| Formula | Symmetry | System | observed | Theory | Result |
|---|---|---|---|---|---|
| trigonal Pb₂BaS₃ | P-3m1 | P-for-S substitution (P_S) (next to 3 Ba and 3 Pb), 16.7% P-doped | - | r2SCANh | calculated width of the largest electronic gap close to EF 1.060 eV; calculated HOMO-LUMO gap 0.000 eV |
| tetragonal Cd₆SSe₂Te₃ | P-4m2 | - | - | N12-SX | calculated width of the largest electronic gap close to EF 1.348 eV; calculated HOMO-LUMO gap 1.348 eV |
| rhombohedral CuScO₂ | - | - | optical gap = 3.88 eV (3-layer polytype, powder, UV-vis absorption spectra) | B1WC | calculated width of the largest electronic gap close to EF 3.549 eV; calculated HOMO-LUMO gap 3.549 eV |
| monoclinic Zn₃CdMg₃O₇ | Cm | neutral Zn vacancy (V_Zn) (site 2 of 3), calculated in a cell of 28 atoms | - | HSE | calculated width of the largest electronic gap close to EF 1.101 eV; calculated HOMO-LUMO gap 0.540 eV; total magnetic moment per cell 2 μB; largest on-site spin moment 0.662 μB |
| monoclinic ordered CdSe₀.₄Te₀.₆ | Cm | Sb-for-Se substitution (Sb_Se), 1-in-6 replacement | undoped CdSe0.4Te0.6 (alloy): band gap = 1.32 eV (minimum of gap versus composition) | r²SCAN | calculated width of the largest electronic gap close to EF 0.743 eV; calculated HOMO-LUMO gap 0.000 eV |
| chalcopyrite zinc germanium arsenide | - | - | band gap = 1.15 eV (chalcopyrite, at Γ) | r²SCAN | calculated width of the largest electronic gap close to EF 0.603 eV; calculated HOMO-LUMO gap 0.603 eV |
| CuIrGeS4 | Imma | Si substituting for Ge, 1 in 4 | - | HSE | calculated width of the largest electronic gap close to EF 1.602 eV; calculated HOMO-LUMO gap 1.602 eV |
| tetragonal AlIn₆Sb₇ | I-4m2 | neutral In vacancy (V_In) (site 2 of 3), calculated in a cell of 28 atoms | - | HSE | calculated width of the largest electronic gap close to EF 0.369 eV; calculated HOMO-LUMO gap 0.000 eV |
| Bi2Ge2O7 | C2/m | S substituting for O (site 2 of 3), 1 in 21 | - | GGA-PBEsol | calculated width of the largest electronic gap close to EF 1.950 eV; calculated HOMO-LUMO gap 1.950 eV |
| orthorhombic ordered In₀.₈₇₅Al₀.₁₂₅P | Fmm2 | neutral P self-interstitial (Pᵢ), calculated in a cell of 32 atoms | - | HSE | calculated width of the largest electronic gap close to EF 1.252 eV; calculated HOMO-LUMO gap 0.000 eV |
| triclinic ordered Cd₀.₇₅Hg₀.₂₅Se₀.₂₅Te₀.₇₅ | P1 | - | - | HSE | calculated width of the largest electronic gap close to EF 0.799 eV; calculated HOMO-LUMO gap 0.799 eV |
| rhombohedral InTl₂ScBr₆ | R3 | - | - | HSE | calculated width of the largest electronic gap close to EF 3.273 eV; calculated HOMO-LUMO gap 3.273 eV |